Re4Fe2PdNi3 (P4mm) by LDA => magnetization M 0.39 μB/atom
Ir3Co (Imm2), spins up-up-down by OFR2 => magnetization M 0.22 μB/atom
rhombohedral TaNb2W4Ru intermetallic (R-3m, rhombohedral) by PBEsol => enthalpy of formation -0.02 eV atom⁻¹
SnSe2 (R3m), at 0.5 GPa by r2SCAN+D3(BJ) => volume 24.6 Å^3/atom; vs experiment: SnSe2 (P-3m1) at ambient pressure: volume 25.73 Å³/atom (diffraction)